First-principles data

At the DFT-HSE06 level, perovskite KTaO₃ (temperature: 300) shows a lattice thermal cond. κ_latt ∥ c (T = 300 K, HSE06, Boltzmann eq.) of 6.57 W/(m·K). Experimentally, it has a thermal conductivity of 13.1 W/(m K) (300 K).
At the DFT-HSE06 level, C2 N4 Si5 in P31m (temperature: 300, grain: 20) shows a lattice thermal cond. κ_latt ∥ c (T = 300 K, HSE06, Boltzmann eq.) of 228.08 W/(m·K).
At the DFT-HSE06 level, calcium vanadium oxide (CaV₂O₆) in C2/m (temperature: 300) shows a lattice thermal cond. κ_latt ∥ c (T = 300 K, HSE06, Boltzmann eq.) of 2.81 W/(m·K).
At the DFT-HSE06 level, lithium yttrium scandium carbide (Li₂YScC₂) in R3m (temperature: 300) shows a lattice thermal cond. κ_latt ∥ c (T = 300 K, HSE06, Boltzmann eq.) of 16.59 W/(m·K) and a relative increase in HSE06 κph at T = 300 K with all elements monoisotopic of 1.0 %.
At the DFT-HSE06 level, barium magnesium palladium oxide (BaMgPd₂O₆) in P-31m (temperature: 300) shows a lattice thermal cond. κ_latt ∥ c (T = 300 K, HSE06, Boltzmann eq.) of 2.46 W/(m·K).
At the DFT-HSE06 level, MgAl2SiP4 in I-42m (temperature: 300) shows a lattice thermal cond. κ_latt ∥ c (T = 300 K, HSE06, Boltzmann eq.) of 42.98 W/(m·K).
According to DFT-HSE06, gamma′-V2O5 in Pnma (temperature: 300) has a lattice thermal cond. κ_latt ∥ c (T = 300 K, HSE06, Boltzmann eq.) of 1.12 W/(m·K). When V2O5 (Pmmn) is measured, the thermal conductivity is 4.4 W/(m K) (298 K).
According to DFT-HSE06, As1 Cs1 Ga2 O9 Rb1 Ta1 in P2₁ (temperature: 300) has a lattice thermal cond. κ_latt ∥ c (T = 300 K, HSE06, Boltzmann eq.) of 0.76 W/(m·K).
At the DFT-HSE06 level, HgGa2SiAs4 in I-42m (temperature: 300, grain: 50) shows a lattice thermal cond. κ_latt ∥ c (T = 300 K, HSE06, Boltzmann eq.) of 7.50 W/(m·K) and a fraction of bulk lattice thermal conductivity retained at a grain size of 50 nm at 300 K (HSE06) of 37 %.
At the DFT-HSE06 level, Al1 C3 N1 Si3 in P3m1 (temperature: 300) shows a lattice thermal cond. κ_latt ∥ c (T = 300 K, HSE06, Boltzmann eq.) of 232.69 W/(m·K).
According to DFT-HSE06, tetragonal RbTaO₃ (temperature: 300) has a lattice thermal cond. κ_latt ∥ c (T = 300 K, HSE06, Boltzmann eq.) of 4.41 W/(m·K).
According to DFT-HSE06, 2H-CuScO₂ in P6₃/mmc (temperature: 300) has a lattice thermal cond. κ_latt ∥ c (T = 300 K, HSE06, Boltzmann eq.) of 49.39 W/(m·K).
At the DFT-HSE06 level, strontium zinc oxide (SrZnO₂) in Pnma (temperature: 300) shows a lattice thermal cond. κ_latt ∥ c (T = 300 K, HSE06, Boltzmann eq.) of 3.82 W/(m·K).
According to DFT-HSE06, calcite-type AlBO₃ (temperature: 300) has a lattice thermal cond. κ_latt ∥ c (T = 300 K, HSE06, Boltzmann eq.) of 40.62 W/(m·K).
At the DFT-HSE06 level, gold gallium oxide (AuGaO₂) in R-3m (temperature: 300) shows a lattice thermal cond. κ_latt ∥ c (T = 300 K, HSE06, Boltzmann eq.) of 30.74 W/(m·K).
At the DFT-HSE06 level, rutile HfO₂ (temperature: 300) shows a lattice thermal cond. κ_latt ∥ c (T = 300 K, HSE06, Boltzmann eq.) of 36.42 W/(m·K). Experimentally, HfO2 (monoclinic, P21/c) has a thermal conductivity of 1.14 W/(m K).
According to DFT-HSE06, zinc beryllium selenide (ZnBe₃Se₄) in P-43m (temperature: 300) has a lattice thermal cond. κ_latt ∥ c (T = 300 K, HSE06, Boltzmann eq.) of 28.64 W/(m·K).
At the DFT-HSE06 level, cesium mercury aluminum selenide (CsHg₂AlSe₄) in P3₁21 (temperature: 300) shows a lattice thermal cond. κ_latt ∥ c (T = 300 K, HSE06, Boltzmann eq.) of 0.14 W/(m·K).
According to DFT-HSE06, As2 Ge1 Mg1 in Pna2₁ (temperature: 300) has a lattice thermal cond. κ_latt ∥ c (T = 300 K, HSE06, Boltzmann eq.) of 12.05 W/(m·K) and a relative increase in HSE06 κph at T = 300 K with all elements monoisotopic of 1.9 %.
According to HSE06+D3, H1 N1 O1 Sn1 in P2₁/m (temperature: 300) has a lattice thermal cond. κ_latt ∥ c (T = 300 K, HSE06, Boltzmann eq.) of 17.51 W/(m·K).
According to DFT-HSE06, lanthanum yttrium tungsten boride (La₃YW₄B₁₆) in Pm (temperature: 300) has a lattice thermal cond. κ_latt ∥ c (T = 300 K, HSE06, Boltzmann eq.) of 25.33 W/(m·K).
At the DFT-HSE06 level, lutetium copper tantalum oxide (LuCu₆Ta₇O₂₂) in C2 (temperature: 300) shows a lattice thermal cond. κ_latt ∥ c (T = 300 K, HSE06, Boltzmann eq.) of 2.51 W/(m·K).
According to DFT-HSE06, Br1 Cl1 Cs1 In1 O3 Te1 in P-1 (temperature: 300) has a lattice thermal cond. κ_latt ∥ c (T = 300 K, HSE06, Boltzmann eq.) of 0.32 W/(m·K).
At the DFT-HSE06 level, copper tantalum oxide (Cu₃Ta₇O₁₉) in C2 (temperature: 300) shows a lattice thermal cond. κ_latt ∥ c (T = 300 K, HSE06, Boltzmann eq.) of 2.84 W/(m·K).
At the DFT-HSE06 level, spinel MgGa2O4 in Fd-3m (temperature: 300) shows a lattice thermal cond. κ_latt ∥ c (T = 300 K, HSE06, Boltzmann eq.) of 22.27 W/(m·K). As measured, it has a thermal conductivity of 16.26 W/(m K) (spinel, single crystal, 298 K).
According to DFT-HSE06, orthorhombic BiVO₄ (temperature: 300) has a lattice thermal cond. κ_latt ∥ c (T = 300 K, HSE06, Boltzmann eq.) of 0.66 W/(m·K). When BiVO4 (C2/c) is measured, the thermal conductivity is 1.74 W/(m K) (polycrystal, 96% dense, 295 K, laser flash diffusivity with DSC heat capacity).
According to DFT-HSE06, As2 Be3 Li3 P1 in P4/nmm (temperature: 300) has a lattice thermal cond. κ_latt ∥ c (T = 300 K, HSE06, Boltzmann eq.) of 2.32 W/(m·K).
According to DFT-HSE06, bismuth titanium oxide (Bi₂Ti₂O₇) in P2₁ (temperature: 300) has a lattice thermal cond. κ_latt ∥ c (T = 300 K, HSE06, Boltzmann eq.) of 1.05 W/(m·K).
At the DFT-HSE06 level, O24 Te7 U1 in R-3 (temperature: 300) shows a lattice thermal cond. κ_latt ∥ c (T = 300 K, HSE06, Boltzmann eq.) of 35.79 W/(m·K).
According to DFT-HSE06, barium yttrium aluminum oxide (Ba₂YAlO₅) in P2₁/c (temperature: 300) has a lattice thermal cond. κ_latt ∥ c (T = 300 K, HSE06, Boltzmann eq.) of 1.65 W/(m·K).
According to DFT-HSE06, Ge9 Si1 in I-4 (temperature: 300) has a lattice thermal cond. κ_latt ∥ c (T = 300 K, HSE06, Boltzmann eq.) of 42.88 W/(m·K).
According to DFT-HSE06, CuAu-ordered GaAlN₂ (temperature: 300) has a lattice thermal cond. κ_latt ∥ c (T = 300 K, HSE06, Boltzmann eq.) of 122.83 W/(m·K) and a relative increase in HSE06 κph at T = 300 K with all elements monoisotopic of 6.6 %.